Computed values

crystal, space group, case, functional, remark, result, experiment
hexagonal RbK2Bi, P-6m2, -, r²SCAN+D4, -, average volume per atom 46.8 Å³/atom, -
cubic selenium, Pm-3m, -, DFT (r2SCAN), -, average volume per atom 22.3 Å³/atom, Se (P21/c): volume 30.13 Å³/atom (diffraction)
FeCoSn4, I422, "(100) surface, 12.6 Å film", DFT (r2SCAN), -, density of states within about 0.2 eV of the Fermi energy 0.497 states/eV per atom; spin polarization near the Fermi level -27.13 %; largest local magnetic moment (spin contribution) 2.717 μB, -
trigonal MgCd3S3Se, P3m1, -, DFT (r2SCAN), -, E_f -1.00 eV/atom, -
orthorhombic BaMgAl2Si (0 1 0), Imm2, 9.2 Å slab, SCAN+rVV10, doubtful, density of states within about 0.2 eV of the Fermi energy 0.573 states/eV per atom, -
monoclinic YCu2O4, C2/c, -, DFT (r2SCAN), -, length of lattice vector a 7.964 Å; lattice parameter b 9.555 Å; c 5.632 Å, -
trigonal Li2PdI6, P-31m, -, PBEsol+DMFT, -, maximum long-time d-shell magnetic moment in the paramagnetic phase 0.000 μB; maximum short-time (τ = 0) d-shell moment 0.873 μB, -
rhombohedral Sc2AsPO6, R3m, -, DFT (LDA), -, θD from elastic constants 408.6 K, -
scheelite-type CaMoO4, I41/a, "Sr substituting for Ca, 10% Sr", hybrid DFT (HSE06), -, calculated largest energy gap near the Fermi level 5.098 eV; calculated HOMO-LUMO energy gap ΔEHL 5.098 eV, "undoped CaMoO4 (I41/a): band gap 4.76 eV (single crystal, optical absorption edge)"
tetragonal Ca2Cu3ZnGa4, P-4m2, -, DFT (r2SCAN), -, length of lattice vector a 4.170 Å; c 10.19 Å, -
orthorhombic Sn2CdTe3, Fmmm, -, PET-OMat-S (machine-learned potential), -, average volume per atom 31.5 Å³/atom, -
orthorhombic Zn6S5Se, C222, "neutral interstitial oxygen, 24-atom host supercell", M06-2X, -, calculated largest energy gap near the Fermi level 5.689 eV; calculated HOMO-LUMO energy gap ΔEHL 5.689 eV, -
tetragonal CaTaIr (1 0 1), P4/nmm, 15.0 Å slab, vdW-DF-C09, doubtful: it includes the strain energy of another functional's geometry, surface energy γ 1.93 J/m², -
bixbyite yttrium(III) oxide, -, "tantalum substituting for yttrium (site 1 of 2), 1-in-16 replacement", DFT (LDA), doubtful: it includes the strain energy of another functional's geometry, substitutional energy 5.01 eV, -
Ru2NiCuAl4, I4mm, "(100) surface, 8.0 Å film", r²SCAN+rVV10, -, WF 4.98 eV, -
hexagonal Mg2FeGa3 (10-10), P6_3/mmc, 4.5 Å slab, HSE03, doubtful, WF 3.99 eV, -
monoclinic Ca2CrNbO6 (0 1 0), P2_1/c, 11.0 Å slab, hybrid DFT (HSE06), not the ground state, valence band maximum below the vacuum level 5.94 eV, -
orthorhombic Ca3Sn5, Cmcm, -, hybrid DFT (HSE06), -, E_f -0.50 eV/atom, -
orthorhombic Ir8AgPtCu2, Imm2, -, DFT (r2SCAN), -, density 19.21 g cm⁻³; mean nearest-neighbour distance 2.662 Å; length of lattice vector a 8.076 Å; lattice parameter b 8.952 Å; c 4.705 Å; mean nearest-neighbour (NN) distance of silver for a coordination number of 12 2.735 Å, -
cubic Rb3KH4, Pm-3m, "neutral vacant hydrogen site (next to 6 Rb), vs. pure elements, 32 atoms/cell", hybrid DFT (HSE06), doubtful: it includes the strain energy of another functional's geometry, energy of formation 1.01 eV, -
tetragonal Al3AsSb2, I-4m2, "germanium substituting for arsenic, 1-in-9 replacement", SCAN+rVV10, doubtful, total spin magnetic moment of the cell 0.249 μB; largest local magnetic moment (spin contribution) 0.035 μB, -
hexagonal Hf2As, P-62m, -, r²SCAN+SOC, -, average volume per atom 19.0 Å³/atom, -
rhombohedral Ba2AuN, R3m, -, SevenNet-l3i5 (machine-learned potential), without LO-TO splitting, highest Γ-point phonon frequency 273 cm-1, -
orthorhombic Hf2TiN2O3, Amm2, "neutral vacant hafnium site (site 1 of 3), 48-atom host supercell", r²SCAN+rVV10, -, total spin magnetic moment of the cell 4 μB; largest local magnetic moment (spin contribution) 1.438 μB, -